Task: estimate the r2SCAN result for tetragonal Na$_2$SiMoN$_4$ (space group I$\bar{4}$, tetragonal) (+4.5% equibiaxial strain in (001)).
Answer: volume per atom 14.0 Å^3/atom

Q: What does r2SCAN+rVV10 give for TaCo4Al3 (space group I4/mmm)?
A: The volume per atom is 12.1 Å^3/atom.

Q: What does PET-OMat-S (machine-learned potential) give for Ba2NiI (space group P21/m)?
A: The volume per atom is 39.8 Å^3/atom.

Task: estimate the rev-vdW-DF2 result for rhombohedral Sb$_3$S$_4$ (space group R$\bar{3}$m, rhombohedral).
Answer: volume per atom 24.4 Å^3/atom

Q: What does GFN1-xTB (tight binding) give for HfTi3O8 (space group Immm)?
A: The volume per atom is 9.7 Å^3/atom.

Task: estimate the PET-OMat-S (machine-learned potential) result for trigonal MoCrGaC (space group P$\bar{3}$m1, trigonal).
Answer: volume per atom 12.4 Å^3/atom

Task: estimate the optPBE-vdW result for C2N2O (space group Cmce).
Answer: volume per atom 17.2 Å^3/atom

Q: What does HSEsol give for NiAuCu3In (space group P3m1)?
A: The volume per atom is 13.6 Å^3/atom.

Q: What does MACE-MPA-0 (machine-learned potential) give for monoclinic Ag$_2$NiCu$_2$Al$_5$ (space group Cm, monoclinic)?
A: The volume per atom is 15.3 Å^3/atom.

Q: What does PBEsol give for Cr3S4 (space group R-3) (at 2 GPa)?
A: The volume per atom is 15.1 Å^3/atom.
When Cr3S4 (C2/m) at ambient pressure is measured, the volume is 15.71 Å³/atom (diffraction).

Task: estimate the HSE06 result for Ti3Te (space group Pm-3n).
Answer: volume per atom 17.2 Å^3/atom

Task: estimate the PBEsol result for rutile WO2 (space group P42/mnm).
Answer: volume per atom 10.9 Å^3/atom
In the lab, WO2 (P21/c) shows a volume of 11.09 Å³/atom (diffraction).